## CoFe2Li4O7 (space group C2)
r²SCAN+U results
magnetic moment: 0.00 Bohr magnetons per atom

## Ag2MnTe2 (space group Cc)
r²SCANh results
magnetic moment: 0.00 Bohr magnetons per atom

## CoLiS2Tl (space group Imma), transition: Néel
r²SCAN fit to orders results
MFA antiferromagnetic transition temperature T_N by energy-mapping analysis: 540 K
θCW (fit to energies of magnetic configurations): -605 K
spin-wave bandwidth (total-energy mapping method): 85 meV
magnon speed from a fit to the energies of magnetic configurations: 35.6 km/s

## B2Be2Cu3S7 (space group C2), no spin
PBE results
bulk modulus B0: 99 GPa

## CEuN2 (space group Pnma)
r2SCAN results
ΔHf: -0.93 eV per atom

## HfOSe (space group R-3m)
r²SCAN+rVV10 results
mass per unit volume: 8.57 g cm⁻³
signed distance to the hull of all other phases (positive above): 76 meV atom⁻¹
cohesive energy: 6.71 eV per atom

## Sr3Tb2Si3O12 (space group Pnma)
r2SCAN results
ΔHf: -3.42 eV per atom

## O'3-NaNiO2 (space group C2/m)
r²SCAN+U results
highest magnetic moment on any atom: 1.00 μB
measured: ordered moment 1 μB (monoclinic Jahn-Teller distorted layered structure, powder, for Ni, neutron diffraction)